Ni3TeO6 in R3 / HSEsol (remark: not the ground state) / computed band gap: 2.26 eV; vs lab value: band gap 2.6 eV (single crystal, optical transmittance)